Computed values

1. CsCl-type AuZn: PBEsol volume 15.3 Å³ per atom; vs observed: volume 15.58 Å³/atom (diffraction)
2. InGaSb2 (P3m1), +2% uniaxial strain along [11-20]: PBEsol volume 31.9 Å³ per atom
3. wurtzite lithium chloride: r2SCAN energy relative to the rocksalt structure 4.07 meV/atom
4. tetragonal InBSb₂ (P4̄m2), biaxially strained by +2% in the (001) plane, cell otherwise fixed: PET-OMAD-S (machine-learned potential) (remark: without LO-TO splitting) highest zone-center phonon 472 cm⁻¹
5. tetragonal Ba₂ZrPbO₆ (P4/mmm): PET-OMAD-S+D3(BJ) (machine-learned potential) volume 14.9 Å³ per atom
6. orthorhombic Ge₅Sn₃ (Amm2), at 5 gigapascals: PBEsol (remark: doubtful) density of states within about 0.2 eV of the Fermi level 0.068 states/eV per atom
7. tetragonal Ba₂TiMnO₆ (P4/mmm): MACE-MPA-0 (machine-learned potential) (remark: not the ground state) shear modulus (Hill average) 91.90 GPa, Young's modulus (Hill average) 226.4 GPa, elastic constant C11 236.2 GPa, elastic constant C12 86.09 GPa, elastic constant C13 91.82 GPa, elastic constant C33 255.3 GPa
8. orthorhombic Zr₂N₂ClBr (Pmm2): PBE+D3(BJ) shear modulus (Hill average) 29.59 GPa, Young's modulus (Hill average) 71.58 GPa
9. CsO3Cl (R3m): LDA volume 17.3 Å³ per atom; vs observed: volume 19.67 Å³/atom (298 K, diffraction)
10. monoclinic CrMnP₂S₆ (C2), +1.5% (001) biaxial strain: r2SCAN magnetic moment 0.75 μB per atom
11. rhombohedral Sc₃AlN₄ (R3̄m), -0.75% (101̄0) biaxial strain: PBE volume 10.7 Å³ per atom
12. cubic aluminium nitride (AlN) (F4̄3m), biaxially strained by +1.6% in the (001) plane, cell otherwise fixed: r2SCAN (remark: without LO-TO splitting) highest zone-center phonon 635 cm⁻¹; vs observed: AlN (F-43m): highest zone-centre phonon 646 cm⁻¹ (film, infrared spectroscopic ellipsometry)